Formula & Symmetry & System & Theory & Remark & Result & measured \\
\hline
TiO2 & Pnma & (001) surface, 9.0 Å film & rigid-ion Morse (force field) & doubtful & surface energy γ 0.76 J/m² & TiO2 (rutile, P42/mnm): mean surface energy = 2.2 J/m² (anhydrous surface) \\
ordered In0.125Ga0.625Al0.25P & I-4 & - & GGA-PBEsol & - & average electron effective mass 0.32 m0 & - \\
orthorhombic InS & - & (001) surface plane, 5.9 Å thick film & HSE06@PBE & - & computed bandgap energy 1.38 eV & bulk InS (orthorhombic, Pnnm): band gap = 2.07 eV (4.2 K) \\
1H-CaAlSi & - & (11-20) surface plane, 10.5 Å thick film & GGA-PBEsol & - & ⟨d_NN⟩ 2.678 Å; distance between the top and bottom atomic planes of the slab 8.778 Å; minimum atomic pair distance r_min 2.410 Å & - \\
Cs1 F2 N2 Re1 & C2/c & - & GGA-PBE & doubtful & directionally averaged hole effective mass (harmonic mean) 0.728 m0 & - \\
La5 O9 Y1 & Cm & F_O center (site 1 of 9), 1-in-18 replacement & GGA-PBEsol & - & cell parameter a 13.68 Å; length of lattice vector b 3.926 Å; c-axis length 9.028 Å; avg. dopant–NN distance (4 neighbors) 2.492 Å; relative change in mean atomic volume 1.214 % & - \\
ordered AlSe0.75S0.25 & P3m1 & As_S center, 1-in-4 replacement & HSE03 & - & computed widest band gap in the vicinity of the Fermi level 1.057 eV; computed occupied-unoccupied gap 0.000 eV; maximum local spin moment 0.213 μB & - \\
B1 C7 Li8 & Fmm2 & closely spaced impurity pair & r²SCAN & - & cell parameter a 10.95 Å; length of lattice vector b 14.29 Å; c-axis length 9.757 Å; shortest B–B distance 1.531 Å & - \\
Ge1 Sb2 Se1 Te3 & - & Te_Se× center in a sheet, periodic cell with 28 atoms & LDA & doubtful & ionisation energy 4.57 eV & - \\
ordered W0.5Mo0.5 & Cmmm & (100) surface plane, 9.4 Å thick film & GGA-PBEsol & - & E_vac − E_F 4.14 eV & - \\
O5 Ta2 & Pmmn & (010) surface plane, 19.7 Å thick film & HSE06@PBE & - & computed lowest direct band-gap energy E_dir 3.860 eV & bulk O5 Ta2 (Amm2): band gap = 4.0 eV (powder, diffuse reflectance) \\
ordered InP0.2As0.2Sb0.6 & R3m & (11-20) surface plane, 4.5 Å thick film & GGA-PBEsol & - & surface energy γ 0.38 J/m² & - \\